DFT results

BEEF-vdW run on rhombohedral Mg2 Pb5 S4 Se3 (R3m) finished: average electron effective mass = 0.29 m0
optB86b-vdW run on BaNi2Al2 (C2/m), on the lattice of BaNi2Ga2 finished: D(E) averaged from about 0.2 eV below to about 0.2 eV above EF = 0.713 states/eV per atom
HSE06 run on tetragonal Nb-Rh compound NbRh (P4/mmm), -0.8% biaxial strain in the (100) plane (remark: without LO-TO splitting) finished: ω_max(Γ) = 231 1/cm
HSE06 run on rhombohedral Ba-Sr-Pd-Ga compound BaSrPdGa (R3m), at 4 GPa finished: calculated bandgap energy = 0.00 eV
PBEsol run on trigonal zinc orthosilicate (P3̄m1) finished: average electron effective mass = 0.32 m0
r2SCAN run on tetragonal Y-Zr-Rh compound YZr₂Rh (P4mm) finished: D(E) averaged from about 0.2 eV below to about 0.2 eV above EF = 1.172 states/eV per atom, average band velocity magnitude at EF = 2.651 10⁵ m/s, polarization-averaged intraband plasma energy = 3.814 eV, ħω_p,ab = 4.239 eV, direction-averaged ρλ = 12.23 10⁻¹⁶ Ω m², basal-plane resistivity scaling figure of merit (ρ0λ) = 9.932 10⁻¹⁶ Ω m²
TASK run on hexagonal magnesium copper boride (MgCu₃B) (P6₃/mmc) finished: D(E) averaged from about 0.2 eV below to about 0.2 eV above EF = 0.179 states/eV per atom
SevenNet-l3i5 (machine-learned potential) run on L12 TiPd₃, +1% biaxial strain in the (001) plane finished: atomic volume = 15.3 Å³ per atom [experiment: unstrained TiPd3 (Pm-3m): volume = 13.94 Å³/atom (diffraction)]
HISS run on Sn4PbGeSi2 (Cm) finished: atomic volume = 29.2 Å³ per atom
LDA run on scheelite-type yttrium vanadate finished: atomic volume = 11.2 Å³ per atom [experiment: YVO4 (I41/amd): volume = 13.28 Å³/atom (diffraction)]
HSE06 run on CdCN2 (R-3m) (remark: doubtful: differences from other cells or methods may come from unequal k-meshes, smearings or other settings; without LO-TO splitting) finished: ω_max(Γ) = 2087 1/cm
r2SCAN run on monoclinic scandium monogermanide (P2₁/m) finished: unit-cell parameter a = 4.016 Å, b = 3.765 Å, unit-cell edge length c = 5.426 Å, volumetric mass density = 5.123 g cm⁻³, mean distance to the closest neighbouring atom = 2.686 Å, mean separation ⟨d⟩ between scandium and its 7 closest neighbors = 2.858 Å
DD-r²SCANH+SOC run on BeZn4SeTe4 (Imm2), -1.5% biaxial strain in the (001) plane finished: calculated bandgap energy = 2.47 eV
r2SCAN run on rhombohedral Mo-Co-Al compound Mo₃Co₃Al₂ (R32), at 8 GPa finished: atomic volume = 12.8 Å³ per atom
rSCAN run on hexagonal Hf-Ag compound HfAg₂ (P6/mmm), on the lattice of HfCu2 finished: D(E) averaged from about 0.2 eV below to about 0.2 eV above EF = 0.468 states/eV per atom, average band velocity magnitude at EF = 5.388 10⁵ m/s
PBEsol run on orthorhombic Cd1 P1 Sb1 Sn1 (I2₁2₁2₁) finished: E_f = 0.00 eV/atom